- Cu2ZnSiS4 in Pmn21, +1.5% uniaxial strain along [001]: DFT-PBEsol cell volume per atom 17.7 Å^3/atom [lab value: unstrained Cu2ZnSiS4 (Pmn21): volume 18.26 Å³/atom (296 K, diffraction)]
- Ti3Nb2V2N7 in R3m, (0001) biaxial strain, ε = +0.75%: PET-MAD-S 1.6 (machine-learned potential) total energy per atom referenced to zero strain 1.084 meV per atom, average of the two in-plane principal stresses (tension taken as positive) 2.470 GPa
- Co2Pt2PdNi in P4mm, (001) in-plane biaxial strain of +1.5%, no out-of-plane cell relaxation: PBEsol+SOC near-Fermi-level density of states (DOS, window half-width ≈ 0.2 eV) 1.199 states/eV per atom, maximum spin magnetic moment on a single atom 1.916 μ_B, largest magnitude of the atomic orbital moment μ_L 0.100 μ_B
- Os4FeGa5 in P4/mmm, (110) in-plane biaxial strain of +1.6%, no out-of-plane cell relaxation: PET-OMat-S (machine-learned potential) total energy per atom referenced to zero strain 9.361 meV per atom, average of the two in-plane principal stresses (tension taken as positive) 6.406 GPa
- Te2Se in R3m, 1.5 GPa: HSE06+D3 relative volume change -5.816 %
- Sn3CuAu2 in R-3c: WC cell volume per atom 21.5 Å^3/atom
- zinc-blende CdS in F-43m: Stillinger-Weber (force field) cell volume per atom 24.8 Å^3/atom [lab value: volume 24.81 Å³/atom (diffraction)]
- W3S5Se in P3m1: RPA@r2SCAN formation energy -0.92 eV atom⁻¹
- Mg2HgMnTe4 in P3m1: WC (remark: not the ground state) formation energy -0.41 eV atom⁻¹
- Nb6GaCo in Pm-3: DFT-PBEsol reflectivity R(λ = 589 nm) 65.40 %, 589 nm refractive index 2.832, optical constant k at λ = 589 nm 4.249, 193 nm refractive index 1.423, optical constant k at λ = 193 nm 2.766
- 1T-palladium diselenide in P-3m1: LAK (remark: doubtful: it relaxed to a cell whose proportions differ from the given one's by over 8%) reflectivity R(λ = 589 nm) 54.24 %, 589 nm refractive index 3.780, optical constant k at λ = 589 nm 3.193, 193 nm refractive index 1.434, optical constant k at λ = 193 nm 0.778
- Ti2Cu3Ru in Cmmm: optB88-vdW (remark: doubtful: it includes the strain energy of another functional's geometry) formation energy -0.15 eV atom⁻¹
- Cu2TiSe2Te in Imm2, +1.5% biaxial strain in the (001) plane: SevenNet-0 (machine-learned potential) total energy per atom referenced to zero strain 1.054 meV per atom, average of the two in-plane principal stresses (tension taken as positive) 0.467 GPa
- C14H14N4O6 in P-1, +3% axial strain in the [100] direction: HSE06+D3(BJ) computed band gap E_g 3.58 eV
- Cu4RuAl5 in P4/mmm: DFT-PBEsol elastic stiffness coefficient c33 216.2 GPa, elastic stiffness coefficient c44 103.7 GPa, polycrystalline Poisson's ratio ν (Hill average) 0.299, longitudinal acoustic velocity (polycrystalline average) 6.125 km s⁻¹, speed of sound (shear waves, polycrystal) 3.277 km s⁻¹, Debye temperature from elastic wave velocities 463.6 K
- Ru2Ni3Al3Si2 in Amm2, (001) biaxial strain, ε = +2%: MVS computed band gap E_g 0.00 eV
- Fe8Si in I4/mmm, spins ferromagnetic: DFT-PBEsol B_0 192 GPa
- uranium boron carbide in Cmcm, (001) biaxial strain, ε = +0.8%: DFT-HSE06 cell volume per atom 11.5 Å^3/atom
- Pb3CdTe4 in R-3m, (0001) biaxial strain, ε = +2.4%: DFT-HSE06 cell volume per atom 33.6 Å^3/atom
- CuO2F in C222_1, (001) biaxial strain, ε = -3%: vdW-DF-C09 cell volume per atom 9.8 Å^3/atom
- Ti3MoCo2Si3 in Amm2, (001) in-plane biaxial strain of +2%, no out-of-plane cell relaxation: DFT-HSE06 computed band gap E_g 0.00 eV
- C2H6Cl5TaTe in Cmc2_1, 1 GPa: r2SCAN+D3(BJ) (remark: without LO-TO splitting) ω_max(Γ) 3195 cm⁻¹
- La2FeHgO6 in R-3, in the unit cell of La2FeZnO6: DFT-PBEsol near-Fermi-level density of states (DOS, window half-width ≈ 0.2 eV) 0.547 states/eV per atom, electron spin polarization in an energy window around E_F -100 %, maximum spin magnetic moment on a single atom 1.659 μ_B
- BeCdSi2As4 in I-4: MACE-MPA-0 (machine-learned potential) cell volume per atom 22.2 Å^3/atom
- MoO3-II in P21/m, +4.5% shear strain between [100] and [010]: EV93 computed band gap E_g 2.04 eV [lab value: unstrained MoO3 (Pnma): band gap 2.8 eV (powder, diffuse reflectance)]
- SnZrS3Te in P3m1: r2SCAN+rVV10 cell volume per atom 25.3 Å^3/atom
- VCuGa2 in P4/mmm: optB88-vdW elastic stiffness coefficient c13 97.65 GPa, elastic stiffness coefficient c33 215.6 GPa, elastic stiffness coefficient c44 73.50 GPa, polycrystalline Poisson's ratio ν (Hill average) 0.278, longitudinal acoustic velocity (polycrystalline average) 5.462 km s⁻¹, speed of sound (shear waves, polycrystal) 3.031 km s⁻¹
- C4H20Cl6Ir2O6 in P-1: rVV10 cell volume per atom 11.1 Å^3/atom
- Ni4Sn3Sb in Pmm2: DFT-PBEsol cell volume per atom 16.7 Å^3/atom
- Na5InF8 in R-3m, input structure in space group R-3m: DFT-HSE06 computed direct gap E_g,dir 6.706 eV, optical transition energy (median) 15.99 eV
- Mg2NiLi in Fm-3m: DFT (LDA) near-Fermi-level density of states (DOS, window half-width ≈ 0.2 eV) 0.458 states/eV per atom, ⟨v_F⟩ 6.697 10⁵ m/s, Voigt–Reuss–Hill shear modulus 38.88 GPa, VRH Young's modulus 98.59 GPa, elastic stiffness coefficient c11 104.0 GPa, elastic stiffness coefficient c12 54.25 GPa
- Co3Al4 in I4/mmm, (001) biaxial strain, ε = +0.75%: DFT-HSE06 near-Fermi-level density of states (DOS, window half-width ≈ 0.2 eV) 0.170 states/eV per atom, electron spin polarization in an energy window around E_F 31.07 %, maximum spin magnetic moment on a single atom 1.652 μ_B